Simulation summary

Compound, Symmetry, System, Theory, Result, experiment
platinum selenide PtSe, "P4_2/mmc, tetragonal", temperature: 300, "Boltzmann equation in PET-MAD, on a structure that the potential relaxed and DFT didn't", "coherence fraction κ_C/κ_L at 300 K (MLIP, BTE) 0.0 %; Γ_4ph/Γ_total of heat-carrying modes (300 K, BTE, ML potential) 7 %; phonon mean-free-path at a normalised accumulated thermal conductivity of 0.5 at 300 K (Peierls–Boltzmann equation, ML interatomic potential) 164.2 nm", -
palladium beryllium silicide PdBeSi, "F-43m, cubic", -, r2SCAN, cell volume per atom 14.2 Å³/atom, -
double perovskite Ba2ScNbO6, "Fm-3m, cubic", -, GW (G0W0 from r2SCAN), calculated E_gap 4.61 eV, -
HfZrSe2S4, "Pm, monoclinic", -, HSE06 with spin-orbit coupling, difference between the direct and fundamental band gaps (HSE06+SOC) 0.32 eV; SOC-induced band gap narrowing (HSE06) 0.06 eV, -
CsRbAu2Cd intermetallic, "Imm2, orthorhombic", -, r2SCAN, cell volume per atom 32.6 Å³/atom, -
cesium platinum hydride Cs4PtH4, "Pmmm, orthorhombic", -, r2SCAN+rVV10, ρ_calc 3.07 g/cm³; cohesion energy 2.41 eV atom⁻¹, -
cesium platinum oxide Cs6PtO2, "P-31m, trigonal", -, r2SCAN+rVV10, heat of formation -0.78 eV atom⁻¹, -
potassium tetrafluoroaluminate, "P4/mbm, tetragonal", -, r2SCAN, ρ_calc 3.03 g/cm³; signed distance to the hull of all other phases (positive above) -4 meV atom⁻¹; cohesion energy 4.97 eV atom⁻¹, -
uranium(VI) oxide, "Cmmm, orthorhombic", -, r2SCAN+rVV10, magnetic moment 0.00 μ_B/atom, -
LiSbS2, "Cc, monoclinic", -, r2SCAN+rVV10, calculated direct band gap 0.32 eV, -
Zr6OsPb2 intermetallic, "Cmcm, orthorhombic", -, r2SCAN, cell volume per atom 21.9 Å³/atom, -
anti-NiAs-type niobium nitride, -, -, r2SCAN, heat of formation -1.31 eV atom⁻¹, "NbN (phase not stated): formation enthalpy = -59 kcal/mol, or -1.28 eV/atom (298 K)"
cesium sodium gallium phosphide Cs2NaGaP2, "Ibam, orthorhombic", -, r2SCAN+rVV10, lowest Γ-point optical vibrational wavenumber 51 cm⁻¹; ω_max(Γ) with LO–TO splitting 313 cm⁻¹, -
La2NiAuSn2 intermetallic, "P3m1, trigonal", -, r2SCAN, magnetic moment 0.00 μ_B/atom, -
nickel gallium silicide NiGaSi, "F-43m, cubic", -, PBEsol, electrical resistivity of a square nanowire 8 nm wide at 300 K 15.4 μΩ cm, -
L12 scandium trialuminide, "Pm-3m, cubic", -, "PBEsol, Reuss's bound at 300 K", Reuss-averaged bulk modulus at 300 K (PBEsol) 87 GPa, "bulk modulus = 91.5 GPa (L12 ordered cubic, 298 K)"
mercury zinc telluride HgZn4Te5, "Imm2, orthorhombic", "temperature: 300, bands: hse06, carriers: electrons, doping: 19", r2SCAN's bands fitted to HSE06's (with spin-orbit coupling), E_CBM − E_VBM of the bands used (HSE06+SOC) 1.40 eV, -
NaSi2BO6, "P4_32_12, tetragonal", -, r2SCAN, ρ_calc 2.60 g/cm³; signed distance to the hull of all other phases (positive above) 28 meV atom⁻¹; cohesion energy 6.15 eV atom⁻¹, -
Mn2TlAsSe, "I4mm, tetragonal", -, r2SCAN, largest principal effective mass of holes 7.82 m0; energy separation between the highest and second-highest valence bands at the VBM k-point 0.28 eV; minimum energy separation to the next conduction band for states near the CBM 0.34 eV; smallest separation ΔE_min to the next band for near-edge hole states 0.06 eV, -
LuMg2SbO6, "R3, rhombohedral", -, r2SCAN, calculated E_gap 4.09 eV, -
CZTS, "Pmn2_1, orthorhombic", -, r2SCAN+rVV10, magnetic moment 0.00 μ_B/atom, -
RbAcSn2O6, Cm, -, r2SCAN, cell volume per atom 13.8 Å³/atom, -
tantala, "Cmmm, orthorhombic", -, r2SCAN+rVV10, cell volume per atom 13.7 Å³/atom, Ta2O5 (Pmmm): volume = 12.73 Å³/atom (diffraction)
rubidium barium arsenide RbBaAs, "F-43m, cubic", -, r2SCAN+rVV10, cell volume per atom 41.1 Å³/atom, -
Ga2MoO6, P321, -, r2SCAN+U, ρ_calc 5.99 g/cm³; signed distance to the hull of all other phases (positive above) 89 meV atom⁻¹, -
rhodium selenide RhSe, "P6_3/mmc, hexagonal", -, r2SCAN, cell volume per atom 16.9 Å³/atom, volume = 15.95 Å³/atom (diffraction)
Föppl-structure lithium peroxide, -, temperature: 300, PBEsol, "lattice thermal conductivity along the most conductive direction at 300 K from the Boltzmann transport equation with PBEsol 6.15 W m⁻¹ K⁻¹; average κ_L at 300 K without isotope scattering (PBEsol, phonon BTE) 5.75 W m⁻¹ K⁻¹; proportion of heat-carrying phonon scattering caused by 4-phonon interactions at 300 K (Peierls-Boltzmann equation, DFT-PBEsol) 19 %; mean free path at which the normalised cumulative κ_ph reaches 0.5 at 300 K in PBEsol BTE calculations 5.6 nm", -
Na2SiN2, "Ibam, orthorhombic", -, r2SCAN, ion-clamped dielectric constant 3.50; wavenumber of the softest optical phonon 61 cm⁻¹; reciprocal effective permittivity for polarons (1/ε∞ − 1/ε0) 0.188, -
Li8GeO6, P63cm, -, r2SCAN, d_h 1.5 pC/N; minimum principal converse piezoelectric coefficient d with the field along the polar axis 0.3 pC/N; maximum shear piezoelectric coefficient 0.7 pC/N; highest piezoelectric coupling k² for thickness-shear vibration 0.0 %, -
KCu2NbSe4, Ama2, -, r2SCAN+rVV10, cell volume per atom 25.3 Å³/atom, volume = 25.42 Å³/atom (diffraction)
sodium monouranate, "Cmmm, orthorhombic", -, r2SCAN, ion-clamped dielectric constant 3.08; wavenumber of the softest optical phonon 73 cm⁻¹; ω_max(Γ) with LO–TO splitting 782 cm⁻¹; in-phase vibration frequency of Na and its periodic replicas 189 cm⁻¹, -
copper iridium chloride Cu2IrCl6, "R-3, rhombohedral", -, optB86b-vdW, heat of formation -0.66 eV atom⁻¹, -